[vdW-DF-C09] Au2S3 (Fdd2): V/N = 20.0 Å3/atom
[SevenNet-l3i5 (machine-learned potential)] LiNa₂CuSe₂ (P6̄m2), under biaxial strain of -1% in the (0001) plane: V/N = 20.1 Å3/atom
[SevenNet-l3i5 (machine-learned potential)] Nb₂ZrO₆ (Immm), under biaxial strain of -2.25% in the (001) plane: V/N = 10.8 Å3/atom
[SCAN] NdS (Fm-3m), -1.2% uniaxial strain along [001]: V/N = 24.1 Å3/atom; vs measured: unstrained NdS (Fm-3m): volume 22.92 Å³/atom (diffraction)
[r²SCAN] Na₂GeO₃ (Cmc2₁), under biaxial strain of +1.5% in the (001) plane: V/N = 14.0 Å3/atom; vs measured: unstrained Na2GeO3 (Cmc21): volume 13.78 Å³/atom (diffraction)
[PBEsol] NbTi3C4 (Pmmm): V/N = 10.2 Å3/atom
[PET-OMat-S (machine-learned potential)] CoNi₂Cu (R3m), -1.2% uniaxial deformation along [112̄0]: V/N = 11.0 Å3/atom
[PBE] In₂O₃ (Pnma): V/N = 12.7 Å3/atom; vs measured: In2O3 (R-3c): volume 12.61 Å³/atom (diffraction)
[GFN1-xTB (tight binding)] InGa₃Al₂As₆ (P3m1), under biaxial strain of -1% in the (112̄0) plane: V/N = 23.2 Å3/atom
[GFN1-xTB (tight binding)] InAlPAs (R3m): V/N = 23.6 Å3/atom
[PBE] Ta₅Ge₃ (I4/mcm), -0.5% uniaxial deformation along [110]: V/N = 16.8 Å3/atom
[PBE] Bi₂TiAlO₆ (P4/mmm): V/N = 11.8 Å3/atom
[PBE] KHgSb (P63/mmc), -4.5% uniaxial strain along [1-100]: V/N = 36.4 Å3/atom
[PBE] MgSnP₂ (R3m): V/N = 25.7 Å3/atom
[PBE+U] EuFe4Co2Ge6 (Cmcm): V/N = 14.1 Å3/atom
[PET-MAD-S 1.6+D3(BJ) (machine-learned potential)] TiSiO₄ (C2/m): V/N = 9.8 Å3/atom